DFT results

Zn₂CdTe₃ (space group Cmc2₁) / LDA / me*: 0.06 m_e
Ti3AlN4 (space group R-3m) / MACE-MPA-0 (machine-learned potential) / ΔHf: -1.60 eV atom⁻¹
Co₃NiGeSi₃ (space group R3) / SevenNet-l3i5 (machine-learned potential) / second-order elastic constant C44: 57.47 GPa
CdZnCl4 (space group C2/m) / BLYP+D3 / Voigt–Reuss–Hill shear modulus: 18.18 GPa / Young's modulus (Voigt–Reuss–Hill average): 47.41 GPa
HfMoTiO₆ (space group P3m1) / mBJ / largest atomic spin magnetic moment: 1.811 Bohr magnetons
AlBNAs (space group R3m) / PBEsol / volume: 12.4 Å³ per atom
ZrSnS4, sheet / PBEsol / electron affinity (EA): 6.44 eV
ordered Sn₀.₂₅Ge₀.₇₅Se₀.₇₅Te₀.₂₅ (space group Pm), (001) in-plane biaxial strain of -1.5% / rev-vdW-DF2 / unit-cell parameter a: 4.577 angstrom / b-axis length: 3.939 angstrom / lattice parameter c: 11.24 angstrom / ρ_calc: 5.742 g/cc / mean distance to the closest neighbouring atom: 2.659 angstrom / distance from selenium to the closest atom in its first coordination shell: 2.578 angstrom
hexagonal Gd₂O₃ (space group P-3m1), (0001) in-plane biaxial strain of -1% / PBEsol (remark: doubtful) / me*: 3.19 m_e
B2 RbI / GW (G0W0 from PBE) / theoretical Eg (direct): 5.469 eV [experiment: RbI (NaCl structure, Fm-3m): band gap 6.3 eV]
CaZrO3 (space group P4mm) / SevenNet-l3i5 (machine-learned potential) (remark: without LO-TO splitting) / maximum zone-center phonon frequency (no LO-TO splitting): 603 cm⁻¹
SbSI (space group P21/m), -1% uniaxial strain along [100] / rev-vdW-DF2 / volume: 33.4 Å³ per atom [experiment: unstrained SbSI (Pnma): volume 29.73 Å³/atom (diffraction)]
NbGe₂ (space group I4/mmm), fixed NbSi₂ cell / PBEsol / D(E) averaged from about 0.2 eV below to about 0.2 eV above EF: 0.286 states/eV per atom / avg. Fermi velocity vF: 7.196 10⁵ m/s
Zr₃GeO₈ (space group R-3m) / PBEsol / volume: 10.4 Å³ per atom [experiment: Zr3GeO8 (I-42m): volume 10.91 Å³/atom (diffraction)]
ordered Ge₀.₇₅Si₀.₂₅ (space group C2/m), (100) in-plane biaxial strain of -1.6% / PBEsol / elastic strain energy: 6.694 meV per atom / average in-plane normal stress (+ tensile, − compressive): -3.072 GPa
MgHgNF (space group P3m1) / SevenNet-0 (machine-learned potential) / volume: 15.9 Å³ per atom